Simulation summary

BeHgS₂ [I-42d] / PBEsol / conduction-band effective mass: 0.21 m₀
delta′-Ti₂N / WC (remark: doubtful: it includes the strain energy of another functional's geometry) / formation energy from the elements: -1.60 eV per atom; vs experiment: Ti2N (P42/mnm): formation enthalpy -397.4 kJ/mol (handbook value quoted as experimental)
Mg2Ge2PBi2As [C2] / MS2 (remark: doubtful: it includes the strain energy of another functional's geometry) / formation energy from the elements: -0.07 eV per atom
SrNbNO₂ [P4mm], [100], [001] shear strain component = +1.5% / r²SCAN / strain energy: 0.689 meV atom⁻¹ / tangential stress: 1.047 GPa
Zn2CdSe2Te [Cmc21] / LDA / direction-averaged hole mass mh (harmonic mean): 0.195 m₀
Y₂Ir₃Cu [R-3m] / r²SCAN / c-axis resistivity scaling figure of merit (ρ0λ): 12.50 10⁻¹⁶ Ω m²
NbTe₂Br₂ [P-1] / HSE06+D3(BJ) / computed band-gap energy: 1.01 eV
NbAg₄ [I4/m] / WC (remark: doubtful: it includes the strain energy of another functional's geometry) / formation energy from the elements: 0.27 eV per atom
Ba₂SrCd₂ [P-3m1] / AM05 / formation energy from the elements: -0.17 eV per atom
Ti₃NbC₄ [R-3m] / r²SCAN-L / volume: 10.5 Å³ per atom
Ta₄Mo₃ [I4/mmm] / PBEsol (remark: without LO-TO splitting) / highest-frequency Γ mode without LO–TO splitting: 242 cm⁻¹
HfAgZn2 [F-43m] / TM / volume: 16.2 Å³ per atom
Y₂In [P6₃/mmc], under uniaxial strain of +2.4% in the [1-100] direction / LDA / electronic density of states near the Fermi level (within about 0.2 eV): 1.406 states/eV per atom
PtTeBr₂ [P2₁/m] / r²SCAN+rVV10 / formation energy from the elements: -0.56 eV per atom
ScTaN₂O [Ima2] / PBEsol / frequency of the lowest Γ-point optical mode (negative values denote imaginary frequencies): 46.06 cm⁻¹
CuAl₅ [P2/m] / EAM (force field) / frequency of the lowest Γ-point optical mode (negative values denote imaginary frequencies): 98.01 cm⁻¹
SrCaNCl [P63mc] / PET-MAD-S 1.6 (machine-learned potential) / volume: 21.1 Å³ per atom
YSc2GaN4 [Pmm2] / PET-OMAD-S (machine-learned potential) (remark: without LO-TO splitting) / highest-frequency Γ mode without LO–TO splitting: 626 cm⁻¹
PbB₂HfS₆ [R-3] / MS-B86bl / formation energy from the elements: -0.65 eV per atom
NbRuAs [F-43m] / MS2 / volume: 17.2 Å³ per atom
Mn₂W [C2/m] / PET-OMat-S (machine-learned potential) (remark: without LO-TO splitting) / highest-frequency Γ mode without LO–TO splitting: 269 cm⁻¹
L12 ZrRh₃ / AM05 / electronic density of states near the Fermi level (within about 0.2 eV): 0.930 states/eV per atom / Fermi-surface average of vF: 4.217 10⁵ m/s
NaY₂AgSe₄ [P2/m], under uniaxial strain of -2% in the [010] direction / r²SCAN / volume: 24.6 Å³ per atom
ZnPbAs₂ [I-42d], P = 2 GPa / PBEsol (remark: without LO-TO splitting) / highest-frequency Γ mode without LO–TO splitting: 252 cm⁻¹